Simulation summary

stannite-type Cu2CdSnSe4, -3% uniaxial strain along [100]
functional: r2SCAN
mean atomic volume: 24.4 Å^3/atom
experiment: unstrained Cu2CdSnSe4 (I-42m): volume 24.26 Å³/atom (diffraction)

YScTl2Te4 (space group P2/m)
functional: PET-OMAD-S (machine-learned potential)
frequency of the lowest Γ-point optical mode (negative values denote imaginary frequencies): 22.65 cm⁻¹

Ta2Cr3Cu (space group R-3m)
functional: r2SCAN
mean atomic volume: 13.5 Å^3/atom

Re2SSeTe2 (space group R3m)
functional: PBEsol+SOC
net spin moment: 0.01 μB per atom

RhCuF6 (space group Cm)
functional: HSE06
remark: doubtful: it includes the strain energy of another functional's geometry
formation enthalpy: -1.58 eV atom⁻¹

HgCd3S3Te (space group P3m1)
functional: HSE06
calculated E_g^dir: 0.258 eV

MgNi2O4 (space group I4_1/a), no spin
functional: rSCAN
calculated electronic band gap: 0.00 eV

VMoCu14 (space group Imm2)
functional: r2SCAN
electronic density of states near the Fermi level (within about 0.4 eV): 0.532 states/eV per atom
degree of spin polarisation around E_F: 9.64 %
largest local spin magnetic moment μ_spin: 2.014 μB

GaAl4N5 (space group I-4), +3% uniaxial strain along [110]
functional: DD-r²SCANH
calculated E_g^dir: 5.532 eV

LuGaO3 (space group C2/m)
functional: r2SCAN
calculated E_g^dir: 3.839 eV

Mg4Pt2PdAu (space group R-3m)
functional: SOGGA11
electronic density of states near the Fermi level (within about 0.2 eV): 0.334 states/eV per atom

CoAl2 (space group Fm-3m)
functional: PBEsol
mean atomic volume: 14.8 Å^3/atom

Ca4ZnSe5 (space group R-3m)
functional: r2SCAN
formation enthalpy: -1.93 eV atom⁻¹

KTlIn2Cl4 (space group P2/m)
functional: PBEsol
Hill shear modulus: 7.02 GPa
Young's modulus (Voigt–Reuss–Hill average): 19.04 GPa
ν (Hill average): 0.356
polycrystalline longitudinal sound velocity: 2.765 km/s
v_t (polycrystal): 1.307 km/s

ordered ZrTe0.5Se0.5 (space group Amm2)
functional: r2SCAN
density: 7.345 g/cm^3
mean nearest-neighbor separation: 2.806 Å

Ba2RuFeSe6 (space group Fm-3m)
functional: PBEsol
mean atomic volume: 23.8 Å^3/atom

PtAl5 (space group P-3m1)
functional: HSE06
remark: doubtful: it includes the strain energy of another functional's geometry
formation enthalpy: -0.32 eV atom⁻¹

ZrMo2 (space group Fd-3m), on the lattice of ZrCo2
functional: PBEsol
electronic density of states near the Fermi level (within about 0.2 eV): 0.650 states/eV per atom

Hf2MnCo3 (space group R-3m), -1.5% biaxial strain in the (0001) plane
functional: LDA
remark: doubtful
magnetocrystalline anisotropy K per atom (K > 0 for an easy axis): -0.155 meV atom⁻¹
uniaxial magnetocrystalline anisotropy constant K_u (positive for easy axis): -1.977 MJ/m³
orbital magnetic moment μ_L of the most magnetic species: -0.006 μB
ΔE vs. the undeformed cell: 6.525 meV atom⁻¹
mean in-plane normal stress in the tension-positive convention: -5.601 GPa

CoNi2Sn (space group P4/mmm)
functional: PBEsol
net spin moment: 0.28 μB per atom

ordered Hf0.75Ti0.25Se2 (space group R-3m), at 3 GPa
functional: rev-vdW-DF2
electronic density of states near the Fermi level (within about 0.4 eV): 0.206 states/eV per atom

HfZrGe2O8 (space group P-42m)
functional: SevenNet-l3i5 (machine-learned potential)
formation enthalpy: -2.28 eV atom⁻¹

Sc5Fe4Cu (space group P4/mmm)
functional: PET-OMat-S (machine-learned potential)
elastic tensor component C44: 35.21 GPa
ν (Hill average): 0.309
polycrystalline longitudinal sound velocity: 4.899 km/s
v_t (polycrystal): 2.576 km/s
Debye temperature from elastic constants: 343.1 K

Hf4CoNi3Ge4 (space group I-42m)
functional: PBEsol
mean atomic volume: 15.0 Å^3/atom